Computed values

According to GGA-PBEsol, Ru3Ga4 (space group C2/m) (-0.5% biaxial strain in the (100) plane) has a calculated bandgap energy of 0.00 eV.

According to GFN1-xTB (tight binding), CoNi3Si4 (space group Pm) (+2% uniaxial strain along [010]) (remark: doubtful: it relaxed to a cell whose proportions differ from the given one's by over 8%) has an average volume per atom of 13.4 Å³/atom.

According to DFT-LDA, ordered Ge₀.₈₇₅Si₀.₁₂₅ (space group Pmm2) (+3% biaxial strain in the (100) plane, other dimensions held) has a strain energy Es of 21.81 meV per atom and an average in-plane stress (σxx + σyy)/2 (tensile > 0) of 4.936 GPa.

At the DFT-LDA level, zinc-blende lead selenide (remark: doubtful: it includes the strain energy of another functional's geometry) shows a ΔE relative to the B1 phase of 304.5 meV per atom.

At the HSE06@PBE level, Ge₂SiN₄ (space group Pm) shows a calculated bandgap energy of 4.43 eV.

According to HSE06@PBE, CsAu₃O₂ (space group P3̄m1) (-2.25% biaxial strain in the (10-10) plane) has a calculated bandgap energy of 2.74 eV.

At the GGA-PBEsol level, AgCu₂Sb (space group F4̄3m) (remark: without LO-TO splitting) shows a highest-frequency Γ mode without LO–TO splitting of 130 cm^-1.

According to SevenNet-l3i5 (machine-learned potential), AlYO₃ (space group P3m1) (remark: doubtful: the cell is unstable against strain in DFT) has a K0 of 84 GPa. In the lab, AlYO3 (Pnma) shows a bulk modulus of 204 GPa (room-temperature measured value quoted from Poirier).

According to GGA-PBE, CdRuP₂ (space group R3m) has an average volume per atom of 21.1 Å³/atom.

According to PBE+D3(BJ), MgO (magnesium oxide) (space group Pm3̄n) has a ΔE relative to the B1 phase of 275.1 meV per atom.

At the DFT-LDA level, ordered ZnS₀.₂₅Se₀.₇₅ (space group Pmm2) (remark: doubtful: the average over energy may be far from the value at the Fermi level itself, and can even change the other way) shows an average DOS within approximately ±0.2 eV of the Fermi level of 0.187 states/eV per atom.

At the GGA-PBEsol level, CuPt-ordered Ga₀.₅Al₀.₅As (space group R3m) (-4.5% uniaxial strain along [0001], other dimensions held) (remark: without LO-TO splitting) shows a highest-frequency Γ mode without LO–TO splitting of 384 cm^-1.

At the GGA-PBEsol level, C15 NaPt2 (space group Fd-3m) (at 2.5 GPa) shows an a of 7.439 angstrom, a theoretical density of 13.33 g cm⁻³, a mean nearest-neighbor separation of 2.781 angstrom and an average distance from the Pt site to its 6 nearest neighbors of 2.630 angstrom. In experiments on NaPt2 (Fd-3m) at ambient pressure, a = 7.482 Å (diffraction).

At the PET-OMat-S (machine-learned potential) level, AgTe (space group F4̄3m) shows a total energy with respect to the Pnma structure of 107.2 meV per atom.

According to MACE-MPA-0 (machine-learned potential), Fe₂PtPd (space group Pmmm) (remark: without LO-TO splitting) has a highest-frequency Γ mode without LO–TO splitting of 203 cm^-1.

At the r²SCAN level, Fe₉Pt₂Ni (space group P4/mmm) shows an average DOS within approximately ±0.4 eV of the Fermi level of 0.675 states/eV per atom, a spin polarisation in the vicinity of the Fermi level of -62.29 % and a largest atomic spin magnetic moment of 3.075 μB.

At the GGA-PBEsol level, Re₂AgGa (space group P4/mmm) (at 4 GPa) shows an average DOS within approximately ±0.2 eV of the Fermi level of 0.819 states/eV per atom and an average Fermi velocity of 4.546 10⁵ m/s.

According to HSE06@PBE, Ba2PCl (space group R-3m) (-0.8% uniaxial strain along [11-20]) has a calculated bandgap energy of 1.78 eV.

At the GGA-PBE level, MgCd₃Zn₂S₆ (space group P3m1) (+2% biaxial strain in the (0001) plane) shows an average volume per atom of 24.2 Å³/atom.

According to GGA-PBEsol, Au₃NiSn₄ (space group Pmma) has an average volume per atom of 20.9 Å³/atom.

At the DFT-LDA level, Cd₂Sb₂Te₅ (space group P3̄m1) (+1.5% uniaxial strain along [11-20]) shows a strain energy Es of 0.892 meV per atom and a uniaxial tensile stress (negative in compression) of 0.764 GPa.

At the GGA-PBEsol level, Hg₂Zn₄Se₃Te₃ (space group P3m1) (+4.5% shear strain between [11-20] and [0001]) shows a mean nearest-neighbor separation of 2.535 angstrom, a shortest Zn–X distance (X in the first shell) of 2.433 angstrom and a maximum first-shell bond length around zinc of 2.634 angstrom.

At the rSCAN level, ordered Cd₀.₂₅Zn₀.₇₅S (space group Pm) (remark: doubtful: it includes the strain energy of another functional's geometry) shows an enthalpy of formation of -0.94 eV/atom.

According to SevenNet-l3i5 (machine-learned potential), Na₃Fe₃GeO₈ (space group P2/m) (remark: without LO-TO splitting) has a highest-frequency Γ mode without LO–TO splitting of 563 cm^-1.

At the PBE+U level, CrNbF₆ (space group I4/mmm) (+4.5% biaxial strain in the (001) plane) shows an average volume per atom of 19.2 Å³/atom. Experiment gives unstrained CrNbF6 (I4/mmm) a volume of 16.22 Å³/atom (293 K, diffraction).

At the GGA-PBE level, Mg₂AsBr (space group R3m) shows an enthalpy of formation of -0.76 eV/atom.

According to revPBE, TiCrC₂ (space group Fd3̄m) has a net magnetic moment μ of 0.23 μ_B/atom.

According to GGA-PBEsol, ordered Sn₀.₂₅Ge₀.₂₅Si₀.₅O₂ (space group Pm) (-0.75% biaxial strain in the (001) plane) has an electron effective mass m* of 0.34 m_0.

According to DFT-LDA, Cs₂FeGaS₄ (space group C2) (+3% biaxial strain in the (001) plane) has a maximum first-shell bond length around sulfur of 2.268 angstrom and a strain perpendicular to the (001) plane of -1.123 %.

According to GGA-PBE, BiTaO₂Se₂ (space group Cmmm) has an a of 7.495 angstrom, a b of 10.44 angstrom, a c-axis length of 3.150 angstrom, a theoretical density of 7.815 g cm⁻³ and a mean nearest-neighbor separation of 2.288 angstrom.

At the rev-vdW-DF2 level, W2NbReS8 (space group P3m1) (remark: doubtful: it includes the strain energy of another functional's geometry) shows an enthalpy of formation of -0.86 eV/atom.

At the rigid-ion Morse (force field) level, ordered Zr₀.₂₅Ti₀.₇₅O₂ (space group P2/m) shows an average volume per atom of 11.0 Å³/atom.